compound, symmetry, case, functional, remark, result, lab value
ThCr2Si2-type BaFe2As2, -, -2.25% biaxial strain in the (110) plane, GGA-PBE, doubtful, electronic density of states near the Fermi level (within about 0.2 eV) 0.623 states/eV per atom; elastic strain energy 10.52 meV atom⁻¹; avg. in-plane stress (+ = tension) -3.821 GPa, -
Y3ScO6, R3, +1% biaxial strain in the (10-10) plane, LDA, doubtful, me* 0.68 m0, -
Pt3S2Se4, C2/m, -1.6% uniaxial strain along [010], rev-vdW-DF2, -, electronic density of states near the Fermi level (within about 0.2 eV) 0.154 states/eV per atom; elastic strain energy 2.017 meV atom⁻¹; tension-positive uniaxial stress -1.979 GPa, -
SiZr3O8, Pmmm, -, r²SCAN, -, theoretical Eg (direct) 1.915 eV, -
LuYAl2O6, R32, -, GGA-PBE, doubtful: it includes the strain energy of another functional's geometry, formation energy -3.25 eV/atom, -
InS, Pnma, -, r²SCAN, -, electronic density of states near the Fermi level (within about 0.2 eV) 0.189 states/eV per atom; total energy with respect to the Pnnm structure 118.6 meV atom⁻¹, -
SiGe, Pmma, +2.4% biaxial strain in the (100) plane, GGA-PBEsol, -, lattice parameter along the a axis 3.886 Å; b-axis length 4.030 Å; c 5.685 Å; mass density 3.758 g/cm^3; mean nearest-neighbor separation 2.417 Å; shortest Ge–neighbor distance in the first coordination shell 2.452 Å, -
TiSiC2, R3m, +1% biaxial strain in the (0001) plane, WC, -, theoretical Eg (direct) 1.386 eV, -
tetragonal SrHfO3, I4/mcm, at 2.5 GPa, HSE06@PBE, -, theoretical electronic band gap 5.94 eV, "SrHfO3 (cubic perovskite, Pm-3m) at ambient pressure: band gap 6.1 eV"
B1 AlN, -, "+2% uniaxial strain along [111], other dimensions held", PBEsol+D3, -, wavenumber of the lowest-lying optical phonon at the Brillouin zone centre (negative if imaginary) 462.7 cm⁻¹, -
Ta3CN2, Amm2, -, GGA-PBEsol, -, longest C bond length in the first coordination shell 2.175 Å, -
SnTe, R-3m, on the lattice of GeTe, PET-OMat-S (machine-learned potential), -, compression modulus 70 GPa, "unstrained SnTe (cubic, Fm-3m): bulk modulus 45.7 GPa (single crystal, 80 K, from single-crystal elastic constants)"
cubic HgTe, F-43m, -, r2SCAN+rVV10, -, volume 35.0 A^3/atom, volume 33.70 Å³/atom (diffraction)
Sc5YN6, C2/m, -, r²SCAN, -, theoretical electronic band gap 0.41 eV, -
GeTiO3, P4mm, -, GGA-PBEsol, -, theoretical electronic band gap 1.71 eV, -
α-MnTe, P6_3/mmc, "+2.4% biaxial strain in the (0001) plane, other dimensions held", WC, -, highest spin magnetic moment among all atomic sites 4.153 Bohr magnetons, "unstrained MnTe (NiAs type, P63/mmc): ordered moment 5 μB (for Mn)"